Crystal; Symmetry; System; Functional; Result; experimental value
Mg2Zn3O5; R3m; -2% biaxial strain in the (10-10) plane; DFT (PBEsol); "unit cell dimension a 3.269 angstrom; length of lattice vector c 38.53 angstrom; D_calc 4.638 g/cm³; avg. NN distance rNN 1.958 angstrom; distance from oxygen to the closest atom in its first coordination shell 1.953 angstrom; d_max from O to its first coordination shell 1.975 angstrom"; -
GeSiO4; P21; -0.8% biaxial strain in the (001) plane; DFT (PBEsol); "unit cell dimension a 4.960 angstrom; unit-cell parameter b 4.997 angstrom; length of lattice vector c 7.040 angstrom; D_calc 3.135 g/cm³; avg. NN distance rNN 1.666 angstrom; distance from germanium to the closest atom in its first coordination shell 1.742 angstrom"; -
YAl2Si2; P-3m1; +1.2% uniaxial strain along [1-100]; r2SCAN meta-GGA; "unit cell dimension a 4.214 angstrom; length of lattice vector c 6.584 angstrom; D_calc 3.290 g/cm³; avg. NN distance rNN 2.594 angstrom; distance from aluminum to the closest atom in its first coordination shell 2.500 angstrom; d_max from Al to its first coordination shell 2.511 angstrom"; unstrained YAl2Si2 (P-3m1): a = 4.195, c = 6.581 Å (powder, X-ray diffraction)
Fe2Pd7Cu19; P4mm; -; DFT (PBE); "unit cell dimension a 3.727 angstrom; length of lattice vector c 26.03 angstrom"; -
BaSrTi2O6; Amm2; -; DFT (PBEsol); "unit cell dimension a 7.838 angstrom; unit-cell parameter b 5.579 angstrom; length of lattice vector c 5.592 angstrom; D_calc 5.659 g/cm³; avg. NN distance rNN 2.062 angstrom; distance from oxygen to the closest atom in its first coordination shell 1.881 angstrom"; -
NdLiOS; P4/nmm; -; DFT (PBEsol); "unit cell dimension a 3.866 angstrom; length of lattice vector c 8.541 angstrom; D_calc 5.183 g/cm³; avg. NN distance rNN 2.347 angstrom"; -
ZrWB4; P-6m2; -; DFT (PBE); "unit cell dimension a 3.067 angstrom; length of lattice vector c 14.92 angstrom; D_calc 8.697 g/cm³; avg. NN distance rNN 1.980 angstrom; distance from boron to the closest atom in its first coordination shell 1.771 angstrom; d_max from B to its first coordination shell 1.859 angstrom"; -
Ru2PtNi; P4mm; -; DFT (PBE); "unit cell dimension a 2.697 angstrom; length of lattice vector c 7.464 angstrom; D_calc 13.95 g/cm³; avg. NN distance rNN 2.629 angstrom; distance from nickel to the closest atom in its first coordination shell 2.611 angstrom; d_max from Ni to its first coordination shell 2.697 angstrom"; -
NbW2MoSe8; P3m1; -2.4% biaxial strain in the (0001) plane; PBE+D3(BJ); "unit cell dimension a 3.235 angstrom; length of lattice vector c 25.64 angstrom; D_calc 8.493 g/cm³; avg. NN distance rNN 2.534 angstrom; distance from molybdenum to the closest atom in its first coordination shell 2.519 angstrom; d_max from Mo to its first coordination shell 2.519 angstrom"; -
lanthanum scandate; P3m1; at 4 GPa; r2SCAN meta-GGA; "unit cell dimension a 3.675 angstrom; length of lattice vector c 5.758 angstrom; D_calc 5.718 g/cm³; avg. NN distance rNN 2.185 angstrom; distance from lanthanum to the closest atom in its first coordination shell 2.326 angstrom; d_max from La to its first coordination shell 2.475 angstrom"; LaScO3 (perovskite, Pnma) at ambient pressure: density = 5.786 g/cm³ (from unit-cell volume)
CuMnO2; P-1; -; DFT (PBE); "unit cell dimension a 2.888 angstrom; unit-cell parameter b 3.183 angstrom; length of lattice vector c 5.928 angstrom; D_calc 5.278 g/cm³; avg. NN distance rNN 1.868 angstrom; distance from copper to the closest atom in its first coordination shell 1.848 angstrom"; "a = 5.575, b = 2.88, c = 5.893 Å (triclinic distorted delafossite, C-1 setting, 2 K, neutron powder diffraction, on the paper's own axes); CuMnO2 (crednerite, C2/m): density = 5.34 g/cm³"
TaW3Ag; Cm; at 7.5 GPa; r2SCAN meta-GGA; "unit cell dimension a 13.23 angstrom; unit-cell parameter b 4.540 angstrom; length of lattice vector c 2.693 angstrom; D_calc 17.40 g/cm³; avg. NN distance rNN 2.693 angstrom; distance from silver to the closest atom in its first coordination shell 2.693 angstrom"; -
SnSi2; I-4m2; +1.6% biaxial strain in the (110) plane; r2SCAN meta-GGA; "unit cell dimension a 4.114 angstrom; length of lattice vector c 17.79 angstrom; D_calc 3.859 g/cm³; avg. NN distance rNN 2.509 angstrom; distance from tin to the closest atom in its first coordination shell 2.585 angstrom; d_max from Sn to its first coordination shell 2.595 angstrom"; -
TaNbO5; C2/m; -2% uniaxial strain along [010]; DFT (PBE); "unit cell dimension a 13.52 angstrom; unit-cell parameter b 7.615 angstrom; length of lattice vector c 3.892 angstrom; D_calc 6.026 g/cm³; avg. NN distance rNN 1.915 angstrom; distance from niobium to the closest atom in its first coordination shell 1.901 angstrom"; -
Au4PbGeP4; Amm2; +1.5% biaxial strain in the (010) plane; DFT (PBE); "unit cell dimension a 11.39 angstrom; unit-cell parameter b 3.221 angstrom; length of lattice vector c 11.63 angstrom; D_calc 9.271 g/cm³; avg. NN distance rNN 2.399 angstrom; distance from phosphorus to the closest atom in its first coordination shell 2.212 angstrom"; -
Na4CuPdF8; P-1; -1.6% biaxial strain in the (100) plane; r2SCAN meta-GGA; "unit cell dimension a 3.356 angstrom; unit-cell parameter b 5.656 angstrom; length of lattice vector c 9.145 angstrom; D_calc 3.971 g/cm³; avg. NN distance rNN 2.029 angstrom; distance from sodium to the closest atom in its first coordination shell 2.224 angstrom"; -
Bi4PO4I; C2/m; -; DFT (PBEsol); "unit cell dimension a 12.70 angstrom; unit-cell parameter b 3.861 angstrom; length of lattice vector c 8.144 angstrom; D_calc 9.119 g/cm³; avg. NN distance rNN 2.420 angstrom; lattice parameter β (conventional cell) 105.2 degrees"; -
Cu2CoAl; P-3m1; -0.75% uniaxial strain along [0001]; DFT (PBE); "unit cell dimension a 2.635 angstrom; length of lattice vector c 8.309 angstrom; D_calc 7.081 g/cm³; avg. NN distance rNN 2.565 angstrom; distance from cobalt to the closest atom in its first coordination shell 2.555 angstrom; d_max from Co to its first coordination shell 2.635 angstrom"; -
FeTi2S2Se2; C2/m; at 20 GPa; DFT (PBEsol); "unit cell dimension a 11.98 angstrom; unit-cell parameter b 3.215 angstrom; length of lattice vector c 5.523 angstrom; D_calc 6.452 g/cm³; avg. NN distance rNN 2.251 angstrom; distance from selenium to the closest atom in its first coordination shell 2.275 angstrom"; -
CaCu5-type GdCo5; -; -; DFT (PBE); "unit cell dimension a 4.930 angstrom; length of lattice vector c 3.954 angstrom; D_calc 9.018 g/cm³; avg. NN distance rNN 2.504 angstrom"; a = 4.979 Å (300 K), density = 8.828 g/cm³ (CaCu5 type, X-ray density)
Sn6PbSi3; Cm; -; r2SCAN meta-GGA; "unit cell dimension a 22.86 angstrom; unit-cell parameter b 4.428 angstrom; length of lattice vector c 6.289 angstrom; D_calc 5.436 g/cm³; avg. NN distance rNN 2.594 angstrom; lattice parameter β (conventional cell) 105.6 degrees"; -
stannous oxide; Pmn2_1; +1.2% biaxial strain in the (010) plane; rVV10; "unit cell dimension a 3.450 angstrom; unit-cell parameter b 5.850 angstrom; length of lattice vector c 3.974 angstrom; D_calc 5.577 g/cm³; avg. NN distance rNN 2.162 angstrom; distance from oxygen to the closest atom in its first coordination shell 2.162 angstrom"; unstrained SnO (cubic or tetragonal): density = 6.446 g/cm³
tetragonal tungstic oxide; P4/nmm; -; DFT (PBE); "unit cell dimension a 5.366 angstrom; length of lattice vector c 3.984 angstrom; D_calc 6.712 g/cm³; avg. NN distance rNN 1.841 angstrom; d_max from W to its first coordination shell 1.914 angstrom"; "a = 5.25, c = 3.915 Å (α (tetragonal), phase stable 720 to 900 C); WO3 (monoclinic, P21/c): density = 7.2 g/cm³"
ZrWN2; P-6m2; +3% uniaxial strain along [0001]; DFT (PBE); "unit cell dimension a 2.952 angstrom; length of lattice vector c 5.956 angstrom; D_calc 11.20 g/cm³; avg. NN distance rNN 2.206 angstrom; distance from tungsten to the closest atom in its first coordination shell 2.145 angstrom; d_max from W to its first coordination shell 2.145 angstrom"; -